Calculated properties

With PET-OMat-S+D3(BJ) (machine-learned potential), we obtain for a neutral Bi-on-Zr antisite in half-Heusler BiCoZr (48-atom supercell, elemental reference states) a formation energy E_f of 2.7 eV. With PBE, we obtain for TaReS2Te2 [Imm2] an electronic DOS in a window of about ±0.4 eV centered on the Fermi energy of 0.493 states/eV per atom. Calculations on the (001) facet of cubic molybdenum [Im3̄m] (9.4 Å thick) with WC yield a computed bandgap of 0.0 eV. Experimentally, bulk Mo (Im-3m) has a band gap of 0 eV (a metal, no gap). Calculations on an ultrathin sheet of hexagonal boron nitride [P6̄m2] (2 monolayers) with HSE06 yield a computed Eg^dir of 5.956 eV. Measurements on BN (hexagonal (layered), P63/mmc) find a smallest direct gap of 6.42 eV (film, 300 K, photocurrent excitation spectroscopy).